DFT results

| compound | symmetry | system | lab value | method | result |
|---|---|---|---|---|---|
| NbMoRuCo | Pmmm | (001) plane strained biaxially by -2.4% | - | DFT (PBEsol) | calculated band gap 0.00 eV |
| palladium | - | - | C44 = 71.7 GPa (single crystal), Poisson's ratio = 0.38, longitudinal speed of sound = 4540 m/s (fcc, 293 K), transverse speed of sound = 1932 m/s, or 1.932 km/s (polycrystal, 293 K), Debye temperature = 275 K (fcc, calorimetric, approximate) | PW91 | elastic constant C44 71.23 GPa; Poisson's ratio (Hill average) 0.381; longitudinal speed of sound in a polycrystal 4.439 km/s; transverse speed of sound in a polycrystal 1.950 km/s; elastic Debye temperature 264.1 K |
| Ti₄W₂CN | P-3m1 | - | - | SevenNet-0 (machine-learned potential) | bulk modulus 220 GPa |
| ZrHfSiO6 | P2 | at 1 GPa | - | HSE06@PBE | calculated band gap 6.32 eV |
| Hf2InC MAX phase | P63/mmc | - | a = 3.304 Å (powder, X-ray diffraction), density = 11.57 g/cm³ (theoretical density from lattice parameters) | DFT (PBE) | lattice constant a 3.327 Å; lattice constant c 14.89 Å; density 11.26 g/cm³; mean distance to the nearest neighbour 2.495 Å |
| Al₂PAs | R3m | (0001) plane strained biaxially by -3% | - | hybrid DFT (HSE06) | calculated smallest direct gap 2.834 eV |
| ZrGeSi₂O₈ | I-4 | - | - | SevenNet-0+D3(BJ) (machine-learned potential) | lowest optical phonon at the zone centre (negative if imaginary) -71.42 cm⁻¹ |
| NaCl-type thulium mononitride | - | +2.4% [001]/[110] shear strain | - | DFT (PBE) | mean distance to the nearest neighbour 2.413 Å; shortest distance from N to its first shell of neighbours 2.413 Å; longest distance from N to its first shell of neighbours 2.413 Å |
| ZrTi₃Si₈ | Amm2 | +1.6% [010] uniaxial strain | - | DFT (r2SCAN) | density of states within about 0.4 eV of the Fermi level 0.275 states/eV per atom; energy relative to the unstrained cell 2.593 meV/atom; uniaxial stress, positive in tension 3.653 GPa |
| inverse perovskite Sc₃InN | - | (001) plane strained biaxially by +1% | - | DFT (PBE) | density 4.828 g/cm³; mean distance to the nearest neighbour 2.427 Å; shortest distance from Sc to its first shell of neighbours 2.224 Å; longest distance from Sc to its first shell of neighbours 2.258 Å; strain normal to the (001) plane -0.494 % |
| columbium | - | - | bulk modulus = 170.2 GPa (bcc) | DFT (PBE) | bulk modulus 173 GPa |
| ZnCdSeTe | P3m1 | - | - | DFT-LDA | shear modulus (Hill average) 20.42 GPa; Young's modulus (Hill average) 54.57 GPa; elastic constant C11 84.26 GPa; elastic constant C12 43.58 GPa; elastic constant C13 35.51 GPa |
| Nb₂TiVS₈ | Cm | - | - | MACE-MPA-0 (machine-learned potential) | volume 22.1 Å³ per atom |
| Sn₄S₅Te₃ | Cm | - | - | AM05 | density of states within about 0.4 eV of the Fermi level 0.265 states/eV per atom |
| Cd4TeSSe2 | P3m1 | +1.5% biaxial strain in the (0001) plane | - | PET-MAD-S 1.6 (machine-learned potential) | volume 29.9 Å³ per atom |
| In₃P₂As | P3m1 | - | - | DFT (r2SCAN) | calculated band gap 0.61 eV |